First-principles data

Y₂Ni₂GeSi [P-6m2]
functional: r2SCAN+SOC
density of electronic states g(E) within roughly 0.2 eV on either side of the Fermi level: 0.883 states/eV per atom

Ti₄Zn₃Hg [I4/mmm]
functional: r2SCAN
lowest q = 0 optical phonon frequency ν_opt (minus sign if imaginary): 85.75 cm⁻¹

2H-YCuO2 [P63/mmc], at 5 GPa
functional: PET-OMat-S (machine-learned potential)
atomic volume: 14.9 Å³ per atom

CoAsO₄ [C2/m], under an applied pressure of 4 GPa
functional: MACE-MPA-0+D3(BJ) (machine-learned potential)
remark: without LO-TO splitting
top zone-centre optical mode: 624 cm⁻¹

HgCd₃S₃Se [R3m]
functional: PBEsol
polycrystalline shear modulus in the Voigt-Reuss-Hill approximation: 16.61 GPa
Young's modulus E in the Hill approximation: 45.51 GPa
elastic modulus C11: 86.51 GPa
elastic modulus C12: 47.28 GPa
elastic modulus C13: 41.58 GPa

ZrTaN [P4/nmm]
functional: r2SCAN
density of electronic states g(E) within roughly 0.2 eV on either side of the Fermi level: 0.442 states/eV per atom
Drude ħω_p (rms average over x, y and z): 5.289 eV
free-carrier plasma energy in the ab plane: 5.601 eV
bare c-axis plasma frequency ω_p,c: 4.600 eV
⟨ρλ⟩ (orientational average): 11.30 10⁻¹⁶ Ω m²
resistivity–mean free path product in the basal plane: 10.15 10⁻¹⁶ Ω m²

Pb2MgSSe2 [Imm2]
functional: PBEsol
effective mass of electrons: 0.20 m_0

AuInTe₂ [P1], under biaxial strain of -0.8% in the (001) plane
functional: HSE06
calculated minimum vertical band gap: 1.776 eV
strain energy: 0.678 meV per atom
⟨σ_∥⟩ (tension positive): -0.424 GPa

Fr2LuAgBr6 [Fm-3m], +1.5% uniaxial strain along [110], other dimensions held
functional: HSE06
calculated minimum vertical band gap: 4.542 eV

Ra₂ZrSnO₆ [Fm-3m]
functional: LAK
atomic volume: 15.3 Å³ per atom

Al₄P₂AsSb [Amm2], under biaxial strain of +1.5% in the (001) plane, other dimensions fixed
functional: HSE06
calculated minimum vertical band gap: 1.353 eV

MgTlO₆I [P312], under an applied pressure of 8 GPa
functional: HSE06
volume strain ε_V: -5.098 %

SrHfSb [I4/mmm]
functional: SG4
atomic volume: 28.4 Å³ per atom

wurtzite CdSe [P63mc], -0.75% uniaxial strain along [11-20]
functional: optB86b-vdW
atomic volume: 29.0 Å³ per atom
experiment: unstrained CdSe (P63mc): volume 28.05 Å³/atom (diffraction)

wurtzite silicon carbide, +1.6% uniaxial deformation along [1-100]
functional: PBEsol
strain energy: 3.760 meV per atom
σ (uniaxial, tension positive): 7.477 GPa

Pt5Se6Te4 [P3m1], at 1.5 GPa
functional: BEEF-vdW
density of electronic states g(E) within roughly 0.4 eV on either side of the Fermi level: 0.358 states/eV per atom